ordered In₀.₂₅Ga₀.₇₅As (Cm, monoclinic) was studied in PET-OMAD-S (machine-learned potential), where its volume equals 24.0 Å³ per atom. B₄AsP₃ (P6₃mc, hexagonal) was studied in DFT-r2SCAN, where its volume equals 12.1 Å³ per atom. Within DFT-PBEsol, Hf₂PtAu (Cmmm, orthorhombic) (remark: doubtful: it relaxed to a cell whose proportions differ from the given one's by over 8%) is found to have a volume of 18.4 Å³ per atom. Within HSE03, Ga₄PAsSb₂ (Amm2, orthorhombic) is found to have a volume of 25.2 Å³ per atom. Pt2Mo-type VNi₂ was studied in MEAM (force field) (remark: doubtful: it relaxed to a cell whose proportions differ from the given one's by over 8%), where its volume equals 12.1 Å³ per atom. When it is measured, the volume is 11.57 Å³/atom (diffraction). Within PET-OMat-S (machine-learned potential), Ru₂Pt₃ (R3̄m, rhombohedral) (biaxially strained by +2.4% in the (0001) plane) is found to have a volume of 15.3 Å³ per atom. HgMn₃STe₃ (Amm2, orthorhombic) was studied in DFT-PBEsol (remark: not the ground state), where its volume equals 28.7 Å³ per atom. YScIn₂N₄ (P4mm, tetragonal) was studied in HISS, where its volume equals 12.6 Å³ per atom. In₆AsSb₅ (Pmm2, orthorhombic) was studied in DFT-r2SCAN, where its volume equals 34.1 Å³ per atom. Within DFT (LDA), AuAgCl6 (R-3) (-0.5% biaxial strain in the (0001) plane) is found to have a volume of 21.1 Å³ per atom. ordered Sn₁.₅Si₁.₅Pb (Amm2, orthorhombic) (at p = 1 GPa) was studied in MACE-MPA-0 (machine-learned potential), where its volume equals 30.0 Å³ per atom. CoNi3S4 (P-43m) was studied in MACE-MPA-0 (machine-learned potential), where its volume equals 16.4 Å³ per atom. Within DFT-r2SCAN, Ag2HgSnS3Te (Cm) is found to have a volume of 26.6 Å³ per atom. Within mBEEF, triniobium germanide (Pm3̄m, cubic) is found to have a volume of 16.8 Å³ per atom. In experiments on Nb3Ge (Pm-3n), the volume is 17.25 Å³/atom (diffraction). Cd₃ZnTe₃S (Pmm2, orthorhombic) was studied in DFT-PBEsol, where its volume equals 29.8 Å³ per atom. Within HISS, PdNi₂Ga (P4/mmm, tetragonal) (remark: doubtful: the cell isn't fully relaxed) is found to have a volume of 13.3 Å³ per atom. PbCdO₂ (Pnma, orthorhombic) (at p = 8 GPa) was studied in vdW-DF3-opt2, where its volume equals 14.9 Å³ per atom. In₂Te (Cmcm, orthorhombic) was studied in r²SCAN+SOC, where its volume equals 30.7 Å³ per atom. Within SevenNet-l3i5 (machine-learned potential), V₅Pd (Cmmm, orthorhombic) (-2.25% axial strain in the [001] direction) is found to have a volume of 13.7 Å³ per atom. ordered Mg₀.₅Cd₀.₅S (Pc, monoclinic) was studied in DFT-PBEsol, where its volume equals 22.5 Å³ per atom. Ga2Te4S (C2/m) was studied in HSE06+D3(BJ), where its volume equals 27.3 Å³ per atom. ZnMoN₂ (P6₃/mmc, hexagonal) (biaxially strained by +0.5% in the (0001) plane) was studied in SevenNet-0 (machine-learned potential), where its volume equals 9.7 Å³ per atom. tetrafluorogermane (I4̄3m, cubic) was studied in PET-OMat-S+D3(BJ) (machine-learned potential), where its volume equals 16.6 Å³ per atom. Experimentally, it has a volume of 16.50 Å³/atom (diffraction). AuInSSe (I2₁2₁2₁, orthorhombic) was studied in PBE0 (remark: doubtful: this method may have relaxed the cell to another structure than the given one), where its volume equals 25.9 Å³ per atom. Within LC-ωPBE, B₂Al₅As₄Sb₃ (R3m, rhombohedral) is found to have a volume of 21.7 Å³ per atom. Sr2PtO4 (Imma) was studied in DFT-PBEsol, where its volume equals 15.7 Å³ per atom. Ti₄RuPd (P4/mmm, tetragonal) was studied in DFT-HSE06, where its volume equals 15.4 Å³ per atom. Within DFT-r2SCAN, Ag₂ZnPbS₄ (I4̄, tetragonal) is found to have a volume of 23.7 Å³ per atom. Within DFT-r2SCAN, V₄Cr (I4/m, tetragonal) is found to have a volume of 12.8 Å³ per atom. Within DFT-PBEsol, Sc2Ni8AlIn (Immm) is found to have a volume of 13.5 Å³ per atom. Within DFT (LDA), Sc2ZrIn (P4/mmm) (-2% biaxial strain in the (001) plane) is found to have a volume of 21.2 Å³ per atom. La₂S₂Te (Immm, orthorhombic) was studied in DFT-PBEsol, where its volume equals 34.8 Å³ per atom.